Calculated properties

Pb2Ag37 in P-3 | DFT-r2SCAN | E_form: 0.0 eV atom⁻¹
Cu3PO4 in P-43n | r2SCAN+U | E_form: -1.4 eV atom⁻¹
SnCdLi2S4 in P21 | r2SCAN+rVV10 | E_form: -1.0 eV atom⁻¹
CaNdNiTaO6 in P-1 | r2SCAN+U | E_form: -3.1 eV atom⁻¹
Ti2Co2SnSb in P-4m2 | DFT-r2SCAN | E_form: -0.5 eV atom⁻¹
Co12Fe2Mn5 in R3 | DFT-r2SCAN | E_form: -0.1 eV atom⁻¹
GaTeCl in Pnnm | DFT-r2SCAN | E_form: -0.9 eV atom⁻¹
GaFe6Ge in Fm-3m | DFT-r2SCAN | E_form: -0.1 eV atom⁻¹
Sn2IrLi in P-3m1 | r2SCAN+rVV10 | E_form: -0.3 eV atom⁻¹
L12 GaPt3 | DFT-r2SCAN | E_form: -0.5 eV atom⁻¹; vs experiment: formation enthalpy -165 kJ/mol (powder, direct synthesis calorimetry at 1373 K)
OsZr5Te3 in Pnma | DFT-r2SCAN | E_form: -0.7 eV atom⁻¹
AlWOs2 in Fm-3m, no spin | r2SCAN+rVV10 | E_form: -0.2 eV atom⁻¹
K2Ba4C12H7 in P-3m1 | r2SCAN+rVV10 | E_form: -0.3 eV atom⁻¹
Ag3Hg(AsO4)Te in P213 | DFT-r2SCAN | E_form: -0.7 eV atom⁻¹
Bi2O3 in P42/n | DFT-r2SCAN | E_form: -1.3 eV atom⁻¹; vs experiment: Bi2O3 (P21/c): formation enthalpy -573.9 kJ/mol, or -1.19 eV/atom
MgRb2I2Cl2 in I4/mmm | r2SCAN+rVV10 | E_form: -1.9 eV atom⁻¹
TcAl15Y8N24 in P1 | r2SCANh | E_form: -1.6 eV atom⁻¹
As2O5 in P41212 | DFT-r2SCAN | E_form: -1.2 eV atom⁻¹; vs experiment: As2O5 (P212121): formation enthalpy -217.9 kcal/mol (291 K)
Mn2CoO6 in P42/mnm | r2SCAN+U | E_form: -1.5 eV atom⁻¹
RuTa in P2/m | DFT-r2SCAN | E_form: -0.4 eV atom⁻¹
GaFeSiO5 in Pnma | DFT-r2SCAN | E_form: -2.3 eV atom⁻¹
rhombohedral C60 polymer (C) | HSE06+D3 | E_form: 0.4 eV atom⁻¹; vs experiment: C (diamond, Fd-3m): formation enthalpy 1.895 kJ/mol (298 K)
SnHgAs2 in I-42d | r2SCAN+rVV10 | E_form: 0.0 eV atom⁻¹
AlHgMgCuTe4 in I-4 | DFT-r2SCAN | E_form: -0.5 eV atom⁻¹